Ba3Ta2S8 (P2/m): calculated and measured properties

Volume. Calculations give 25.08 Å³/atom with r²SCAN+rVV10. Experiment gives 25.06 Å³/atom (diffraction).